Computed values

1. β-Si₃N₄, interstitial tin (Snᵢ) diffusion, charge state 0: HSE (remark: this method missed its lab check) migration energy along the [0 0 1] direction 0.10 eV
2. Na₆MgS₄ [P6₃mc, hexagonal], nitrogen incorporated on the sulfur sublattice, on the 2b lattice site, (x, y, z) = (1/3, 2/3, 0.06): r²SCAN with HSE06 band edges zero-phonon line energy E_ZPL for capture of a hole by the defect with charge -1 2.29 eV, structural relaxation energy after a defect of charge -1 captures a hole 0.79 eV, mean energy of the phonons coupled to hole capture by a centre of charge -1 35 meV, Huang–Rhys factor (lower bound) for hole capture in the -1 charge state 22.5, classical hole capture barrier (q = -1) 0.71 eV, peak photon energy emitted if hole capture by the -1 charge state is radiative 1.50 eV
3. L12 VRh₃, (100) facet, 2 Rh termination above VRh: r²SCAN work function 4.59 eV
4. AgSn₂TeS₃ [R3̄m, rhombohedral], (011̄5) facet, a half-occupied layer of Sn termination above 2 S, from the bulk band edges: r²SCAN+rVV10 ionization energy 5.41 eV
5. K2Ge(IO3)6 [R-3], N on O's site, site 18f at 0.08 0.16 0.1: r²SCAN with HSE06 band edges PL FWHM (300 K, electron capture, initial charge 0) 0.67 eV
6. BaYCuSe₃ [Cmcm, orthorhombic], (010) facet, Ba termination above 2 Se, from the bulk band edges: r²SCAN+rVV10 electron affinity χ 1.31 eV
7. BaCrP₂O₇ [P1̄, triclinic], (001) facet, BaO termination above PO₂: r²SCAN+U local magnetic moment of the topmost Cr atoms 3.09 μ_B
8. Mg6TiO8 [Fm-3m], interstitial Mg: r²SCAN with HSE06 band edges (remark: further charges may be stable) PL band width W(300 K) for hole capture by the +1 state 0.68 eV
9. Ta₄NiP [P4/mcc, tetragonal], (001) facet, 4 Ta termination above NiP: r²SCAN work function 4.42 eV
10. chalcopyrite BeSnAs₂, oxygen incorporated on the arsenic sublattice: r²SCAN with HSE06 band edges zero-phonon line energy E_ZPL for capture of a hole by the defect with charge -2 0.98 eV, structural relaxation energy after a defect of charge -2 captures a hole 0.13 eV, mean energy of the phonons coupled to hole capture by a centre of charge -2 28 meV, Huang–Rhys factor (lower bound) for hole capture in the -2 charge state 4.7, classical hole capture barrier (q = -2) 1.37 eV, peak photon energy emitted if hole capture by the -2 charge state is radiative 0.85 eV
11. hexagonal CsCdBr₃, silver incorporated on the cadmium sublattice: HSE (+1/0) level relative to the valence band maximum 0.37 eV, donor ionization energy (+1/0) 3.75 eV, acceptor ionization energy (0/-1) 1.19 eV, (0/-1) level's depth below the conduction band minimum 2.93 eV
12. C₁₅H₁₀CdO₆ [P2/c, monoclinic], nitrogen incorporated on the oxygen sublattice, 4g site at (0.07, 0.16, 0.97): HSE acceptor ionization energy (0/-1) 1.78 eV, (0/-1) level's depth below the conduction band minimum 1.53 eV
13. SrTiSiO₅ [C2/c, monoclinic], self-trapped hole polaron: r²SCAN polaron binding energy 0.89 eV, energy level above the valence band maximum 2.21 eV, lattice deformation energy 1.32 eV, hopping energy barrier E_hop 0.38 eV
14. beta-La2WO6 [P212121], Mg on La's site, site 4a at 0.24 0.05 0.17, in the growth that favours it most: r²SCAN with HSE06 band edges defect formation energy ΔHD,q (q = +1, EF = EV) 0.31 eV, defect formation energy ΔHD,q (q = -1, EF = EV) 3.20 eV
15. BiInS [C2/m, monoclinic], (100) facet, S termination above Bi: r²SCAN+rVV10 out-of-plane displacement of outer sulfur atoms (positive away from the slab centre) 0.00 Å
16. EuOBr [P4/nmm, tetragonal]: r²SCAN+rVV10 mean atomic volume 20.4 Å³/atom; vs lab value: volume = 20.57 Å³/atom (diffraction)